DFT results

Calculations on C8H6ClI (P1) with r2SCAN+rVV10 yield a volume of 13 Å³/atom.
Calculations on Li2PbNpSe4 (P2/m) with r2SCAN meta-GGA yield a volume of 25 Å³/atom.
With r2SCAN meta-GGA, we obtain for Ag5Al3La2 (P-4m2) a volume of 22 Å³/atom.
Calculations on GaMn4Ti3 (P4/mmm) with r2SCAN meta-GGA yield a volume of 15 Å³/atom.
With r2SCAN meta-GGA, we obtain for Ni5Rh6Ru (Cmmm) a volume of 13 Å³/atom.
Calculations on Y3Ga3Ge (Imm2) with r2SCAN meta-GGA yield a volume of 22 Å³/atom.
Calculations on MnSn2SbSe5 (Cmc21) with r2SCAN+rVV10 yield a volume of 26 Å³/atom.
Calculations on S5Sr2UZn (Cmc2_1) with r2SCAN meta-GGA yield a volume of 24 Å³/atom.
With r2SCAN meta-GGA, we obtain for Cs4F8K3Na (R-3m) a volume of 22 Å³/atom.
With r2SCAN meta-GGA, we obtain for BaF12K2Zn3 (R-3m) a volume of 15 Å³/atom.
With r2SCAN meta-GGA, we obtain for CrMo4W5 (P4/mmm) a volume of 15 Å³/atom.
With r2SCAN meta-GGA, we obtain for CoFeTi2 (P4/mmm) a volume of 13 Å³/atom.
Calculations on Rb3Sn2I5Br2 (I4/mmm) with r2SCAN+rVV10 yield a volume of 46 Å³/atom.
With r2SCAN meta-GGA, we obtain for As3BaCu2Zn2 (Cmcm) a volume of 20 Å³/atom.
With r2SCAN+rVV10, we obtain for C8H3ClN3OS4 (Pna2_1) a volume of 14 Å³/atom.
With r2SCAN meta-GGA, we obtain for TaPt5Zn4 (P4/mmm) a volume of 15 Å³/atom.
Measurements on Nd2(SO4)3 (C2/c) find a volume of 13.85 Å³/atom (diffraction). Calculations on Nd2(SO4)3 (C2/c) with r2SCAN meta-GGA yield a volume of 14 Å³/atom.
Experimentally, N3Sr2Ta (C2/c) has a volume of 17.68 Å³/atom (diffraction). Calculations on N3Sr2Ta (Cmcm) with r2SCAN meta-GGA yield a volume of 16 Å³/atom.
Calculations on AlInPd4Y2 (P-3m1) with r2SCAN meta-GGA yield a volume of 19 Å³/atom.
Calculations on Ag4In (I4/m) with r2SCAN meta-GGA yield a volume of 18 Å³/atom.
With r2SCAN meta-GGA, we obtain for PRhTa (P-62m) a volume of 14 Å³/atom.
Calculations on Bi2CeRb3S6 (C2/m) with r2SCAN+rVV10 yield a volume of 29 Å³/atom.
Experimentally, Ba2Ge (Pnma) has a volume of 38.42 Å³/atom (diffraction). With r2SCAN meta-GGA, we obtain for Ba2Ge (Fm-3m) a volume of 43 Å³/atom.
Calculations on C14H18N2O4 (P-1) with r2SCAN+rVV10 yield a volume of 8 Å³/atom.
With r2SCAN meta-GGA, we obtain for FeIn3 (P4_2/mnm) a volume of 22 Å³/atom.
In experiments on N2O14S3 (Cc), the volume is 13.88 Å³/atom (diffraction). Calculations on N2O14S3 (Cc) with r2SCAN+rVV10 yield a volume of 13 Å³/atom.
Calculations on SrNb(BO3)2 (P-1) with r2SCAN meta-GGA yield a volume of 12 Å³/atom.
Calculations on Co2P4Zr9 (P4/mbm) with r2SCAN meta-GGA yield a volume of 18 Å³/atom.
With r2SCAN meta-GGA, we obtain for CrGaRuTi (F-43m) a volume of 14 Å³/atom.
Calculations on Fe4RhPd (F-43m) with r2SCAN meta-GGA yield a volume of 13 Å³/atom.
With r2SCAN meta-GGA, we obtain for Ga3PtY3 (C2/m) a volume of 22 Å³/atom.
With r2SCAN meta-GGA, we obtain for Nb2Ru5B2Sb (P4/mbm) a volume of 13 Å³/atom.